| Crystal | Space group | Case | Functional | Calculated band gap [eV] | experiment |
|---|---|---|---|---|---|
| (001)-oriented tetragonal Ti$_4$In$_2$C surface | I4$_1$/amd | 6.4 Å film | HSE06 | 0.00 | - |
| MgSc2Se4 | P-42m | - | LAK | 2.65 | MgSc2Se4 (Fd-3m): optical gap 2.3 eV (a weak edge, below a stronger one near 2.8 eV, at 295 K, from a Tauc plot of absorption, on a powder) |
| LaY3In2 | - | (110) film, about 9 Å thick ({10-10} on the underlying hexagonal axes), with Pb for the outermost In | HSE06 | 0.00 | - |
| CaAuGa | - | (100) thin film, about 8 Å thick (on the ordered crystal's own axes), with Ba for the outermost Ca | HSE06 | 0.00 | - |
| monoclinic TiSnSe$_4$ | P2/c | - | LDA | 0.00 | - |
| RhCo8 | I4/mmm | (100) surface, 11.2 Å film | HSE06 | 0.00 | - |
| zinc-blende InP | F$\bar{4}$3m | - | HSE06 | 1.43 | band gap 1.35 eV (cubic (-43m)) |
| (100)-oriented tetragonal TaRhNiCu surface | I$\bar{4}$m2 | 5.7 Å film | HSE06 | 0.00 | - |
| MoSeTe | Pnnm | - | LDA | 0.80 | - |
| (010)-oriented orthorhombic V$_2$TaNbO$_8$ surface | Immm | 9.8 Å film | PBEsol | 0.00 | - |
| orthorhombic TiMoFe | Imma | - | BLYP | 0.00 | - |
| RhAuIn4 | - | (101) film, about 7 Å thick ({111} on the underlying cubic axes), with Al for the outermost In | PBEsol | 0.00 | - |
| monoclinic Mg$_2$HgZnSeS$_3$ | Cm | - | HSEsol | 2.53 | - |
| (11$\bar{2}$0)-oriented trigonal Ac$_2$S$_2$Te surface | P$\bar{3}$m1 | 9.7 Å film | HISS | 2.99 | - |
| (100)-oriented tetragonal TaIrNiZn surface | I$\bar{4}$m2 | 5.8 Å film | HSE06 | 0.00 | - |
| (100)-oriented tetragonal AlZrTaO$_6$ surface | P4$_2$nm | 9.3 Å film | HSE06 | 4.78 | - |